RbCsHCl (space group R3m)
functional: PBEsol+D3(BJ)
average volume per atom: 31 A^3/atom

NiPtHf2Ge2 (space group Cm)
functional: DFT (PBEsol)
average volume per atom: 18 A^3/atom

MgY2CrB (space group P4/mmm)
functional: HSE06 hybrid DFT
average volume per atom: 23 A^3/atom

BiSnAu3Sb (space group Cmcm)
functional: DFT (PBEsol)
average volume per atom: 23 A^3/atom

Ga2Zn2Eu (space group P4/nmm)
functional: r2SCAN meta-GGA
average volume per atom: 19 A^3/atom

CrMo2 (space group P-3m1)
functional: r2SCAN meta-GGA
average volume per atom: 14 A^3/atom

Ta2WMn (space group Pmma)
functional: DFT (PBEsol)
average volume per atom: 15 A^3/atom

VZrHf5Sb2 (space group Amm2)
functional: MACE-MPA-0 (machine-learned potential)
average volume per atom: 21 A^3/atom

Ag3Mg (space group P63/mmc)
functional: r2SCAN meta-GGA
average volume per atom: 17 A^3/atom
lab value: Ag3Mg (Pm-3m): volume 17.34 Å³/atom (diffraction)

Al8Co4Rh3Ir (space group P4/mmm)
functional: r2SCAN meta-GGA
remark: doubtful
average volume per atom: 12 A^3/atom

ordered Ba0.5Sr0.5Sn0.5Ge0.5N2 (space group I-4)
functional: AM05
average volume per atom: 16 A^3/atom

TiNbCo2Si2 (space group Cm)
functional: HSE06 hybrid DFT
average volume per atom: 14 A^3/atom